DFT results

Au2PdSn (space group R3m) by r2SCAN → DOS within ~0.2 eV of E_F 0.390 states/eV per atom, mean Fermi speed 8.521 10⁵ m/s, free-carrier plasma energy averaged over all directions 6.506 eV, in-plane Drude plasma frequency 6.384 eV, c-axis Drude plasma frequency 6.744 eV, mean ρ_0 × λ over crystal directions 10.93 10⁻¹⁶ Ω m²
V2Ni3 (space group I4/mmm) by BEEF-vdW → ΔH_f -0.15 eV per atom
BeAlGaTe3Se (space group P1) by OFR2 → volume 26.7 Å^3/atom
Mg2In (space group P-62m) by r2SCAN (remark: doubtful) → DOS within ~0.2 eV of E_F 0.296 states/eV per atom
NaMoIn2F6 (space group Fm-3m) by PBEsol (remark: without LO-TO splitting) → highest optical phonon frequency at Γ 527 cm⁻¹
pyrite-type ruthenium disulfide (space group Pa-3), at 3 gigapascals by r2SCAN (remark: without LO-TO splitting) → highest optical phonon frequency at Γ 440 cm⁻¹
AgSbS (space group C2/m), at 3 GPa by r2SCAN → wavenumber of the lowest-lying optical phonon at the Brillouin zone centre (negative if imaginary) 32.04 cm⁻¹
ordered PbSe0.5Te0.5 (space group R-3m), +3% biaxial (0001) strain at constant perpendicular cell length by HSE06 → theoretical band gap 0.99 eV; vs lab value: unstrained PbSe0.5Te0.5 (alloy, Fm-3m): band gap 0.3 eV (300 K, optical gap)
BaGeO (space group R-3m), on the lattice of BaGeF by HSE12s → theoretical band gap 0.00 eV
GdGaO3 (space group R3c) by HSE06 → ΔH_f -2.73 eV per atom
LiAg2La3O6 (space group C2/m) by r²SCAN+D4 → volume 18.9 Å^3/atom
Cs2PtCl2Br2 (space group Pmm2), -3% biaxial (001) strain at constant perpendicular cell length by vdW-DF3-opt2 → theoretical minimum direct band gap 1.611 eV
Mg4SSe2Te (space group P-4m2) by HSE06 → theoretical band gap 2.84 eV
LiGaSiSe4 (space group I-4) by r²SCAN+D3(BJ) → ε_∞ (isotropic average) 5.434, n_∞ (orientational average) 2.331, n_e − n_o 0.047
Nb2InB2 (space group Cmmm) by HSE06 → ΔH_f -0.49 eV per atom
hafnium germanate (HfGeO4) (space group Pmn2_1) by PBEsol → shear sound speed (polycrystalline) 3.750 km s⁻¹, Debye temperature derived from elastic moduli 560.7 K
Ca3Y2ScPt6 (space group C2) by SevenNet-l3i5 (machine-learned potential) → volume 22.1 Å^3/atom
HfPtSe2Te2 (space group Pm) by HSE06+D3(BJ) → theoretical band gap 0.00 eV
CaMgY4O8 (space group Amm2) by PBEsol → ΔH_f -3.28 eV per atom
KNa2TlBr4 (space group P2/m) by HSE03 → highest zone-center phonon frequency of the computed cell 153.6 cm⁻¹
RaCd2Sb2 (space group P-3m1), at the lattice parameters of RaCd2As2 by HSE06 (remark: without LO-TO splitting) → highest optical phonon frequency at Γ 175 cm⁻¹
AgCuIn2Te4 (space group I-42m), +2% biaxial strain in the (001) plane, other dimensions held by PBEsol → E(ε) − E(0) 7.637 meV atom⁻¹, mean in-plane stress σ_∥ (positive = tensile) 1.869 GPa
Te4As3PI4 (space group P3m1) by SCAN+rVV10 → reciprocal of the direction-averaged inverse hole effective mass 0.508 m_e, mixing energy relative to TeAsI and TePI in the P3m1 structure -4.240 meV atom⁻¹
hexagonal-diamond germanium (space group P6_3/mmc), +1.5% [0001]/[11-20] shear strain by PBEsol → wavenumber of the lowest-lying optical phonon at the Brillouin zone centre (negative if imaginary) 50.35 cm⁻¹
BiSeO (space group I4/mmm) by BEEF-vdW → ΔH_f -0.81 eV per atom
Ta3VNb2Ru2 (space group Fmmm) by PBEsol → longitudinal wave speed c_L in a polycrystal 5.344 km s⁻¹, shear sound speed (polycrystalline) 2.779 km s⁻¹, Debye temperature derived from elastic moduli 368.8 K
ordered Mg0.5Hg0.5S (space group Pmmn), at the lattice parameters of MgCdS2 by MS-B86bl → DOS within ~0.2 eV of E_F 0.073 states/eV per atom
Cs2Pd3Se4 (space group Fmmm) by HISS → volume 29.8 Å^3/atom
strontium stannate (SrSnO3) (space group Cmcm), +1.6% uniaxial strain parallel to [100] by CHGNet 0.3.0+D3(BJ) (machine-learned potential) → volume 13.6 Å^3/atom; vs lab value: unstrained SrSnO3 (Pnma): volume 13.13 Å³/atom (diffraction)
SrLaAg2Sb2 (space group P-3m1) by HSE06 → theoretical band gap 0.00 eV
Hg4SSe2Te (space group P-4m2), on the lattice of Cd4SSe2Te by GAM → theoretical band gap 0.00 eV
Mg2CdHgZnSe5 (space group Cm) by LDA → effective mass of electrons 0.09 m_e